Simulation summary

Formula, Symmetry, Case, Theory, Remark, Result, experimental value
cubic TiV2Ru, F-43m, at 3 GPa, r²SCAN, without LO-TO splitting, top zone-centre optical mode 291 cm⁻¹, -
orthorhombic CaAuCuSi2, F222, -, mBEEF, -, V/N 17.3 Å³/atom, -
ferroelectric LiNbO3, -, +0.5% (0001) biaxial strain, HSE06+BSE, -, E_b^exc of the direct-exciton ground state 0.706 eV; E_opt (first bright exciton) 4.554 eV; index of refraction n at a wavelength of 589 nm accounting for electron-hole attraction 2.363, unstrained LiNbO3 (R3c): refractive index = 2.2 (average index)
triclinic MgBi2F12, P-1, -, PET-MAD-S 1.6+D3(BJ) (machine-learned potential), -, modulus of rigidity (Hill average) 19.44 GPa; VRH Young's modulus 46.37 GPa; Poisson's ratio (Voigt–Reuss–Hill average) 0.192, -
tetragonal CaCu2P, I-4m2, -, PET-OMat-S (machine-learned potential), -, modulus of rigidity (Hill average) 29.64 GPa; VRH Young's modulus 78.31 GPa; Poisson's ratio (Voigt–Reuss–Hill average) 0.321, -
tetragonal BaAu2P4, I4/mmm, -, r²SCAN, -, enthalpy of formation -0.44 eV/atom, -
monoclinic LaSc2F3At6, Cm, -, BEEF-vdW, -, V/N 31.9 Å³/atom, -
tetragonal HfZr2Pd, P4/mmm, -, r²SCAN, -, DOS near E_F (about ±0.2 eV) 0.862 states/eV per atom, -
tetragonal NbSbP2O10, P4mm, -, r²SCAN+D3(BJ)-ATM, -, V/N 11.6 Å³/atom, -
PdAgO2, R-3m, -, TM, -, V/N 13.4 Å³/atom, -
monoclinic SiO2, C2, uniaxial strain ∥ [100]: -1.5%, DFT-LDA, -, "strain energy E_s 0.490 meV per atom; σ (uniaxial, tension positive) -0.635 GPa", -
epsilon-Ti2N, -, -, GGA-PBEsol, -, V/N 12.0 Å³/atom, volume = 12.37 Å³/atom (diffraction)
tetragonal Ag2ZnF4, I-4, -, HSE, -, V/N 21.5 Å³/atom, -
TiPtCoAl, F-43m, -, r²SCAN, not the ground state; without LO-TO splitting, top zone-centre optical mode 307 cm⁻¹, -
rhombohedral MgZrN2, R-3m, at 10 GPa, PET-OMat-S (machine-learned potential), -, mean phonon thermal conductivity κ_ph at a temperature of 300 K 22.79 W/m·K; lattice thermal conductivity perpendicular to the c axis at 300 K 25.06 W/m·K; κ_L along the c axis at 300 K 18.24 W/m·K; mean κ_lat of the monoisotopic crystal at T = 300 K 23.91 W/m·K, -
tetragonal ordered CdS0.2Se0.6Te0.2, I4mm, -, HSE, -, enthalpy of formation -0.55 eV/atom, -
trigonal InSbSSe2, P3m1, strained +3% in shear between [11-20] and [1-100], HSE06+D3(BJ), -, theoretical direct band gap 0.739 eV; strain energy E_s 1.741 meV per atom; shear component of the stress tensor 0.752 GPa, -
Ba2SrO3, P-3m1, -, r²SCAN, -, direction-averaged hole mass m_h (harmonic mean) 1.623 m_0; modulus of rigidity (Hill average) 42.71 GPa; VRH Young's modulus 108.9 GPa; elastic stiffness constant C11 134.2 GPa; elastic stiffness constant C12 51.40 GPa, -
rhombohedral RbCeS2, R-3m, "uniaxial strain ∥ [1-100]: +2.4%, transverse dimensions constant", GGA-PBEsol, -, lowest zone-centre optic mode frequency (negative when imaginary) 65.92 cm⁻¹, -
orthorhombic Cu2ZnSiS2Se2, Fmm2, -, DFT-LDA, -, direction-averaged hole mass m_h (harmonic mean) 0.326 m_0, -
tetragonal LaNiAs, I41md, -, r²SCAN, -, DOS near E_F (about ±0.2 eV) 0.474 states/eV per atom, -
rhombohedral CdAl4P4Te, R3m, uniaxial strain ∥ [11-20]: +1%, revTPSS, -, theoretical direct band gap 1.018 eV, -
L10 IrMn, P4/mmm, -, DFT-LDA, -, V/N 12.3 Å³/atom, volume = 13.53 Å³/atom (diffraction)
GaAl2As3, C222, -, r²SCAN, -, enthalpy of formation -0.57 eV/atom, -